formula, space group, case, method, remark, result, measured
ordered Ga0.8Al0.2As, "Imm2, No. 44", "uniaxial strain ∥ [100]: -2.25%, transverse dimensions constant", DFT-PBEsol, doubtful, strain energy 5.104 meV per atom, -
WMoS3Se, Cm, +3% biaxial strain in the (100) plane, GFN1-xTB (tight binding), -, "orientationally averaged effective hole mass (harmonic average) 0.872 m_0; strain energy 19.12 meV per atom; average in-plane normal stress (+ tensile, − compressive) 5.546 GPa", -
Cd2ZnS2Se, "P3m1, No. 156", -, DFT-PBEsol, -, formation energy from the elements -0.65 eV atom⁻¹, -
rock salt tin monophosphide, -, under uniaxial strain of +4.5% in the [001] direction, DFT-PBE, -, electronic DOS in a window of about ±0.2 eV centered on the Fermi energy 0.354 states/eV per atom; average Fermi velocity 12.37 10⁵ m/s; strain energy 16.39 meV per atom; uniaxial stress σ (positive in tension) 5.077 GPa, -
tantala, "Pmmn, No. 59", (010) in-plane biaxial strain of -1.5%, DFT-PBE, -, cell volume per atom 13.9 Å³ per atom, unstrained Ta2O5 (Pmmm): volume = 12.73 Å³/atom (diffraction)
ordered Mg0.5Cd0.5S0.5Se0.5, "P3m1, No. 156", (10-10) in-plane biaxial strain of -2.4%, SevenNet-l3i5 (machine-learned potential), -, "strain energy 6.602 meV per atom; average in-plane normal stress (+ tensile, − compressive) -1.655 GPa", -
Pt-Pd compound PtPd2, "I4/mmm, No. 139", -, SevenNet-0 (machine-learned potential), -, cell volume per atom 15.5 Å³ per atom, -
ordered W0.5Mo0.5SSe, "P-6m2, No. 187", -, GFN1-xTB (tight binding), doubtful: it relaxed to a cell whose proportions differ from the given one's by over 8%, electron effective mass m* 0.83 m_0, -
ordered Si0.5Ge0.5, "Cm, No. 8", -, DFT-HSE06, -, calculated bandgap energy 1.02 eV, "Si0.5Ge0.5 (alloy, amorphous): optical gap = 1.43 eV (film, hydrogenated a-Si,Ge:H, about 50 at.% Ge, magnetron sputtered, Tauc plot)"
H2CdO2, -, "two-dimensional structure, biaxial strain ε∥ = +2%", HSE06@PBE, -, calculated lowest direct band-gap energy E_dir 3.891 eV, -
InGaSeTe, Ima2, "-3.6% biaxial strain in the (001) plane, other dimensions held", DFT-r2SCAN, -, "strain energy 18.17 meV per atom; average in-plane normal stress (+ tensile, − compressive) -2.966 GPa", -
lithium copper lead nitride (LiCuPbN2), "P-4m2, No. 115", -, DFT-PBEsol, -, cell volume per atom 12.8 Å³ per atom, -
hafnium nitride chloride, "R-3m, No. 166", -, PBE+D3(BJ), -, ε(0) 11.0, -
Cu2ScAlO4, C2/m, -, MACE-MPA-0+D3(BJ) (machine-learned potential), -, polycrystalline shear modulus in the Voigt-Reuss-Hill approximation 58.67 GPa; Hill-averaged Young's modulus 156.3 GPa; Poisson's ratio (Voigt–Reuss–Hill average) 0.332; longitudinal wave velocity of the polycrystalline aggregate 6.980 km/s; transverse sound velocity vt of the polycrystalline aggregate 3.499 km/s; Debye temperature from elastic constants 519.3 K, -
tantalum tungsten sulfide (TaWS4), -, "two-dimensional structure, uniaxial strain of +1.5% parallel to the shortest primitive vector", DFT-PBE, -, electronic DOS in a window of about ±0.2 eV centered on the Fermi energy 0.393 states/eV per atom; strain energy 2.569 meV per atom; 2D uniaxial stress σ (positive in tension) 1.738 N/m, -
Nb2CGa MAX phase, "P6_3/mmc, No. 194", -, DFT-r2SCAN, -, density 7.690 g/cm³; nearest-neighbor distance averaged over all atoms 2.345 Å; a-axis length 3.138 Å; unit cell dimension c 13.55 Å; average of the 12 shortest interatomic distances from the Ga site 2.980 Å, "density = 7.73 g/cm³ (theoretical density from lattice parameters), a = 3.13, c = 13.56 Å (powder)"